InBNAs (P3m1), at p = 2 GPa; rev-vdW-DF2; volume: 14.4 Å³ per atom
face-centered cubic gold; CHGNet 0.3.0 (machine-learned potential); longitudinal speed of sound in a polycrystal: 2.556 km/s; transverse speed of sound in a polycrystal: 0.655 km/s; elastic Debye temperature: 84.68 K; vs measured: longitudinal speed of sound 3240 m/s (293 K, hard-drawn), transverse speed of sound 1200 m/s, or 1.2 km/s (293 K, hard-drawn), Debye temperature 165 K (low-temperature value)
Ba$_2$SrHf$_3$O$_9$ (Pmm2); vdW-DF-cx (remark: doubtful: it includes the strain energy of another functional's geometry); formation energy: -3.75 eV per atom
AgBP$_2$S$_6$, 2D slab, under an in-plane biaxial strain of +1.5%; MACE-MPA-0 (machine-learned potential); energy relative to the unstrained cell: 3.180 meV/atom; mean in-plane stress, positive in tension: 0.984 N/m
In$_{10}$GaPb (C2); PET-OMAD-S (machine-learned potential); shear modulus (Hill average): 4.68 GPa; Young's modulus (Hill average): 13.52 GPa; Poisson's ratio (Hill average): 0.445; longitudinal speed of sound in a polycrystal: 2.479 km/s; transverse speed of sound in a polycrystal: 0.778 km/s; elastic Debye temperature: 89.59 K
Pb2ZrTiO6 (Pmm2), -2% uniaxial strain along [001]; DFT (PBE); longest distance from Pb to its first shell of neighbours: 2.572 Å; mean transverse strain: 0.511 %
Mo2Pt4NiSi5 (Pm); DFT (PBEsol); formation energy: -0.53 eV per atom
ordered Sn$_{0.2}$Si$_{0.8}$C (R3m); DFT (PBEsol); hole mass (harmonic mean over directions): 0.605 m_e
K2CaC2O6 (R-3m); PET-OMAD-S (machine-learned potential); volume: 13.6 Å³ per atom; vs measured: volume 13.83 Å³/atom (diffraction)
α-quartz silicon dioxide; revPBE+D3(BJ); theoretical smallest direct gap: 6.339 eV; vs measured: SiO2 (P42/mnm): optical gap 8.75 eV (single crystal, 290 K, optical absorption threshold)
Ga3AlN2As2 (Cmm2); LAK; theoretical band gap: 0.00 eV
ordered Ga$_{0.5}$Al$_{0.5}$As (Cm), +0.75% axial strain in the [100] direction; GFN1-xTB (tight binding); energy relative to the unstrained cell: 0.360 meV/atom; uniaxial stress, positive in tension: 0.683 GPa
PtNiO$_2$ (R$\bar{3}$m); DFT (PBEsol) (remark: not the ground state); magnetic moment: 0.25 μB per atom
CrNbS4 (P-6m2), +1% biaxial strain in the (0001) plane; LDA (VWN) (remark: doubtful); theoretical band gap: 0.00 eV
InGaAl2O6 (Cm), -1.5% biaxial strain in the (010) plane; DFT-LDA; hole mass (harmonic mean over directions): 2.671 m_e; energy relative to the unstrained cell: 5.265 meV/atom; mean in-plane stress, positive in tension: -5.421 GPa
Pb$_2$TiSnO$_6$ (P4/mmm); SevenNet-l3i5 (machine-learned potential); shear modulus (Hill average): 78.86 GPa; Young's modulus (Hill average): 201.9 GPa; elastic constant C11: 261.6 GPa; elastic constant C12: 93.14 GPa; elastic constant C13: 98.63 GPa; elastic constant C33: 274.6 GPa